First-principles data

According to GGA-PBEsol, Ti3Au [Pm-3m] (on the lattice of Ti3Cu) has a density of states within about 0.2 eV of the Fermi level of 1.434 states/eV per atom and a mean Fermi velocity of 2.117 10⁵ m/s. At the GGA-PBEsol level, HfCuSi [No. 194] shows a density of states within about 0.2 eV of the Fermi level of 0.345 states/eV per atom. At the WC level, CVMo [P3m1] shows a density of states within about 0.2 eV of the Fermi level of 0.551 states/eV per atom. At the GGA-PBEsol level, Sc2InO [No. 166] (at p = 4.5 GPa) shows a density of states within about 0.2 eV of the Fermi level of 0.284 states/eV per atom and a mean Fermi velocity of 5.111 10⁵ m/s. At the HISS level, CeSi2 [I41/amd] shows a density of states within about 0.2 eV of the Fermi level of 0.845 states/eV per atom. At the r2SCAN+SOC level, MoN [No. 194] (+1.6% [1-100] uniaxial strain) shows a density of states within about 0.2 eV of the Fermi level of 0.364 states/eV per atom, an energy relative to the unstrained cell of 4.099 meV/atom and a uniaxial stress, positive in tension of 8.241 GPa. At the HSE12s level, TiNiAgAl [No. 216] shows a density of states within about 0.2 eV of the Fermi level of 0.412 states/eV per atom, a mean Fermi velocity of 3.777 10⁵ m/s, a shear modulus (Hill average) of 31.58 GPa, a Young's modulus (Hill average) of 87.87 GPa, an elastic constant C11 of 210.3 GPa and an elastic constant C12 of 63.45 GPa. At the GGA-PBEsol level, HfIrCu [No. 63] shows a density of states within about 0.2 eV of the Fermi level of 0.574 states/eV per atom, a shear modulus (Hill average) of 72.99 GPa, a Young's modulus (Hill average) of 195.4 GPa, a Poisson's ratio (Hill average) of 0.338, a longitudinal speed of sound in a polycrystal of 4.431 km/s and a transverse speed of sound in a polycrystal of 2.191 km/s. According to DFT-LDA, Mo2In2C [No. 194] ((0001) biaxial strain, ε = -1%) has a density of states within about 0.2 eV of the Fermi level of 0.474 states/eV per atom. According to GGA-PBEsol, Co2OS [No. 59] (in the Mg2OS lattice) has a density of states within about 0.2 eV of the Fermi level of 1.368 states/eV per atom, a spin polarisation near the Fermi level of -62.84 % and a largest spin moment on one atom of 1.981 μB. According to r2SCAN meta-GGA, Pb2CdH6 [No. 139] has a density of states within about 0.2 eV of the Fermi level of 0.079 states/eV per atom. At the HSE06 hybrid DFT level, LiS8 [No. 8] (at p = 3 GPa) shows a density of states within about 0.2 eV of the Fermi level of 0.140 states/eV per atom. According to LAK, Cu3Ag [No. 194] has a density of states within about 0.2 eV of the Fermi level of 0.304 states/eV per atom. At the rSCAN level, Rh3Zn2As [No. 164] shows a density of states within about 0.2 eV of the Fermi level of 0.397 states/eV per atom. According to HSE06 hybrid DFT, ordered CoGa0.8Al0.2 [No. 123] (remark: doubtful: the average over energy may be far from the value at the Fermi level itself, and can even change the other way) has a density of states within about 0.2 eV of the Fermi level of 0.266 states/eV per atom. According to GGA-PBEsol, V3RhPt4 [Amm2] (at 8 GPa) has a density of states within about 0.2 eV of the Fermi level of 0.971 states/eV per atom. At the WC level, hcp Cu ((0001) biaxial strain, ε = +3%) shows a density of states within about 0.2 eV of the Fermi level of 0.327 states/eV per atom and a mean Fermi velocity of 9.460 10⁵ m/s. At the DFT-LDA level, ScTiAg4 [P4/mmm] (on the lattice of ScTiCu4) shows a density of states within about 0.2 eV of the Fermi level of 0.480 states/eV per atom, a spin polarisation near the Fermi level of 6.14 % and a largest spin moment on one atom of 0.224 μB. At the r2SCAN+rVV10 level, Ir8Ni [No. 139] (-0.75% [100] uniaxial strain) shows a density of states within about 0.2 eV of the Fermi level of 1.036 states/eV per atom. According to HSE06 hybrid DFT, Hf2InC MAX phase [P63/mmc] has a density of states within about 0.2 eV of the Fermi level of 0.173 states/eV per atom. According to DFT-LDA, ReSSe [P63mc] has a density of states within about 0.2 eV of the Fermi level of 0.750 states/eV per atom. According to GGA-PBEsol, LaGa2 [No. 191] has a density of states within about 0.2 eV of the Fermi level of 0.573 states/eV per atom and a mean Fermi velocity of 4.415 10⁵ m/s. At the rSCAN level, Cs2TcF6 [No. 164] shows a density of states within about 0.2 eV of the Fermi level of 1.829 states/eV per atom. At the GGA-PBEsol level, CrRh4CoAl2 [P4/mmm] shows a density of states within about 0.2 eV of the Fermi level of 1.070 states/eV per atom, a spin polarisation near the Fermi level of -10.37 %, a largest spin moment on one atom of 2.383 μB, a magnetocrystalline anisotropy (positive for an easy axis) of -0.074 meV/atom, a magnetocrystalline anisotropy per volume (positive for an easy axis) of -0.906 MJ/m³ and an orbital moment of the most magnetic element of 0.008 μB. At the DFT-LDA level, MnFeCoNi [No. 119] (at p = 12 GPa) shows a density of states within about 0.2 eV of the Fermi level of 1.389 states/eV per atom, a mean Fermi velocity of 2.390 10⁵ m/s, a spin polarisation near the Fermi level of 5.64 % and a largest spin moment on one atom of 1.420 μB. According to r2SCAN meta-GGA, Ba3Ga2Ge2 [Immm] has a density of states within about 0.2 eV of the Fermi level of 0.332 states/eV per atom. According to r2SCAN meta-GGA, Ta7Co [No. 200] ((001) biaxial strain, ε = -0.75%) has a density of states within about 0.2 eV of the Fermi level of 0.910 states/eV per atom, an energy relative to the unstrained cell of 2.220 meV/atom and a mean in-plane stress, positive in tension of -2.807 GPa. According to HSE06 hybrid DFT, USb [Pm-3m] has a density of states within about 0.2 eV of the Fermi level of 0.608 states/eV per atom, a spin polarisation near the Fermi level of 67.88 %, a largest spin moment on one atom of 2.685 μB and an energy relative to the rocksalt structure of 238.7 meV/atom. When USb (Fm-3m) is measured, the ordered moment is 2.8 μB (for U). According to BEEF-vdW, TbPtBi [F-43m] has a density of states within about 0.2 eV of the Fermi level of 2.176 states/eV per atom, a mean Fermi velocity of 0.476 10⁵ m/s, a spin polarisation near the Fermi level of -93.25 % and a largest spin moment on one atom of 5.679 μB. According to GGA-PBEsol, Y2W [No. 139] has a density of states within about 0.2 eV of the Fermi level of 1.429 states/eV per atom and a mean Fermi velocity of 3.440 10⁵ m/s. According to OFR2, Nb6MnMg [No. 200] (uniaxial [111] strain of -2.4%, laterally clamped) has a density of states within about 0.2 eV of the Fermi level of 0.709 states/eV per atom, an energy relative to the unstrained cell of 7.157 meV/atom and a uniaxial stress, positive in tension of -5.547 GPa. At the DFT-LDA level, GaSbSe2Te [No. 156] shows a density of states within about 0.2 eV of the Fermi level of 0.127 states/eV per atom.